{"compound": "GaPd5Zr", "space_group": "No. 123", "method": "GGA-PBEsol", "heat of formation [eV atom⁻¹]": -0.74}
{"compound": "Ni7Si", "space_group": "No. 225", "method": "SevenNet-l3i5 (machine-learned potential)", "heat of formation [eV atom⁻¹]": -0.20}
{"compound": "corundum-type Mg4Nb2O9", "method": "GGA-PBEsol", "heat of formation [eV atom⁻¹]": -2.82, "expt.": "formation enthalpy -4424 kJ/mol (powder, DSC heat of reaction of MgO with Nb2O5)"}
{"compound": "Ge2La2Lu2O", "space_group": "No. 139", "method": "GGA-PBEsol", "heat of formation [eV atom⁻¹]": -1.47}